We ran r²SCAN+rVV10 on ZnCd₄S₄Se (R3m, no. 160) and found that its volume is 24.5 Å³ per atom.
When InAg₂Ti (P2/m, no. 10) is calculated with HSE, the volume is 18.6 Å³ per atom.
When ordered SnS₁.₅Te₀.₅ (P-3m1, no. 164) ((0001) plane strained biaxially by +1%) is calculated with r²SCAN+rVV10+SOC, the volume is 26.0 Å³ per atom.
We ran GGA-PBEsol on ZnNi₃ (P4/mmm, no. 123) and found that its volume is 10.9 Å³ per atom.
We ran GGA-PBEsol on Al₂PN (P4/mmm, no. 123) and found that its volume is 12.4 Å³ per atom.
When ordered Ba₀.₅Sr₀.₅Ga₂ (F-43m, no. 216) is calculated with AM05, the volume is 23.1 Å³ per atom.
We ran GGA-PBEsol on CoLaSi (I4₁md, no. 109) and found that its volume is 19.4 Å³ per atom.
When CdCN₂ (R-3m, no. 166) is calculated with GGA-PBEsol, the volume is 13.0 Å³ per atom. In the lab, CdCN2 (R-3m) shows a volume of 13.10 Å³/atom (diffraction).
When rock-salt ZnSe is calculated with DFT-LDA, the volume is 17.7 Å³ per atom. In experiments on ZnSe (F-43m), the volume is 22.76 Å³/atom (diffraction).
We ran r²SCAN on Heusler AlRu₂Nb (+1% uniaxial strain parallel to [111]) and found that its volume is 14.6 Å³ per atom. In experiments on unstrained AlRu2Nb (Fm-3m), the volume is 14.43 Å³/atom (diffraction).
We ran rVV10 on Ga₃Tl₃S₃Te₂Se (P31m, no. 157) and found that its volume is 29.0 Å³ per atom.
We ran PET-OMat-S (machine-learned potential) on Al₃Ga₂InP₆ (P3m1, no. 156) and found that its volume is 21.7 Å³ per atom.
We ran BEEF-vdW on Sn₃CdSe₄ (P4/mmm, no. 123) and found that its volume is 27.8 Å³ per atom.
When Bi₂Sr₂O₇ (Imma, no. 74) ((010) plane strained biaxially by +0.5%) is calculated with r²SCAN+D4, the volume is 15.1 Å³ per atom.
We ran SevenNet-l3i5 (machine-learned potential) on CoRu₃La₂ (R-3m, no. 166) and found that its volume is 18.6 Å³ per atom.
When α-cristobalite SiO₂ (P4₁2₁2, no. 92) ((110) plane strained biaxially by +1%) is calculated with HSE, the volume is 15.5 Å³ per atom. When unstrained SiO2 (P41212) is measured, the volume is 14.35 Å³/atom (diffraction).
We ran DFT-LDA on Co2LiSn (Fm-3m) and found that its volume is 12.1 Å³ per atom.
When SrV2O6 (C2/m) (at 2 GPa) is calculated with PET-MAD-S 1.6 (machine-learned potential), the volume is 12.7 Å³ per atom. When SrV2O6 (Pnma) at ambient pressure is measured, the volume is 12.49 Å³/atom (diffraction).
We ran PET-OMat-S+D3(BJ) (machine-learned potential) on Lu₄N₂O₃ (C2/m, no. 12) and found that its volume is 14.3 Å³ per atom.
When MoCo (P4/mmm) (+1% biaxial strain in the (001) plane) is calculated with GGA-PBEsol, the volume is 12.6 Å³ per atom.
When RbLiTlSb (R3m) is calculated with GGA-PBEsol, the volume is 33.0 Å³ per atom.
We ran DFT-LDA on Sn₂ZrSe₄Te₂ (P3m1, no. 156) ((0001) plane strained biaxially by +0.75%) and found that its volume is 26.4 Å³ per atom.
We ran DFT-LDA on Nb2Ta (C2/m) (+1% uniaxial strain along [100]) and found that its volume is 17.2 Å³ per atom.
We ran r²SCAN on Al3BN2P2 (P-4m2) (+0.8% biaxial strain in the (001) plane) and found that its volume is 13.0 Å³ per atom.
We ran r²SCAN on zircon-type HfSiO₄ ((001) plane strained biaxially by -3%) and found that its volume is 10.4 Å³ per atom. In experiments on unstrained HfSiO4 (I41/amd), the volume is 10.73 Å³/atom (diffraction).
We ran r²SCAN0 on Zn₂Mg₂SeTe₃ (P-4m2, no. 115) and found that its volume is 29.1 Å³ per atom.
We ran r²SCAN on Al₆PSb₅ (Pmm2, no. 25) and found that its volume is 27.8 Å³ per atom.
When Ni₃Fe (I4/mmm, no. 139) is calculated with GGA-PBEsol, the volume is 10.6 Å³ per atom. Experimentally, Ni3Fe (Pm-3m) has a volume of 11.14 Å³/atom (diffraction).
When MoW2N6 (C222) is calculated with r²SCAN+D3(BJ), the volume is 20.5 Å³ per atom.
When L12 Rh₃Zr (Pm-3m, no. 221) ((111) plane strained biaxially by +3.6%) is calculated with SCAN, the volume is 15.7 Å³ per atom. In the lab, unstrained Rh3Zr (Pm-3m) shows a volume of 14.68 Å³/atom (diffraction).
When Sn₂AgTi₆ (P-62m, no. 189) is calculated with optB86b-vdW, the volume is 18.2 Å³ per atom.
When YIn₃Sc₂N₆ (C2/m, no. 12) is calculated with GGA-PBEsol, the volume is 12.4 Å³ per atom.